- Al4Te2SeS in P3m1, +1.6% biaxial strain in the (0001) plane: DFT-LDA calculated band gap 0.7 eV
- Nb$_{3}$Mo$_{3}$Co$_{7}$ in R3m, No. 160: DFT-LDA lowest Γ-point phonon frequency excluding acoustic modes (imaginary reported as negative) 95.01 cm^-1
- Ti$_{3}$Mo$_{4}$ in C2/m, No. 12: GGA-PBE volume 16 A^3/atom
- CuAu-ordered Ga$_{0.5}$Al$_{0.5}$As: DFT-LDA volume 22 A^3/atom
- GaAl$_{2}$N$_{3}$ in P3m1, No. 156, strained +4.5% in shear between [11-20] and [1-100]: GGA-PBE average electron effective mass 0.23 m₀
- 2H-MoSSe in P6$_{3}$mc, No. 186, external pressure of 1 GPa: DFT-LDA calculated band gap 0.7 eV; vs lab value: MoSSe (P3m1): optical gap = 1.78 eV (film, 1 layer, 0 K, photoluminescence of the neutral exciton)
- Cr3Fe3Ni2C2 in P-4m2: DFT-LDA density of states within about 0.2 eV of the Fermi energy 1.277 states/eV per atom, electron spin polarization in an energy window around E$_{F}$ -16.72 %, largest atomic spin magnetic moment 1.466 Bohr magnetons
- WSnSe4 in P-6m2: PBE+D3(BJ) density of states within about 0.2 eV of the Fermi energy 0.295 states/eV per atom, directionally averaged bare plasma frequency 1.983 eV, Drude plasma frequency for light polarized in the basal plane 2.362 eV, bare c-axis plasma frequency ω$_{p}$,c 0.798 eV, bulk resistivity × MFP, directional mean 43.38 10⁻¹⁶ Ω m², resistivity–mean free path product in the basal plane 30.56 10⁻¹⁶ Ω m²
- Na2AuSn in F-43m: GGA-PBEsol volume 21 A^3/atom
- Cd$_{3}$B$_{2}$Ge$_{3}$C$_{2}$ in P-6m2, No. 187, external pressure of 3 GPa: PET-OMat-S (machine-learned potential) volume 15 A^3/atom
- HfPtS4 in P3m1: r²SCAN+rVV10 E$_{form}$ -1.2 eV atom⁻¹
- ZrSnS4, sheet: GGA-PBEsol EA 6.3 eV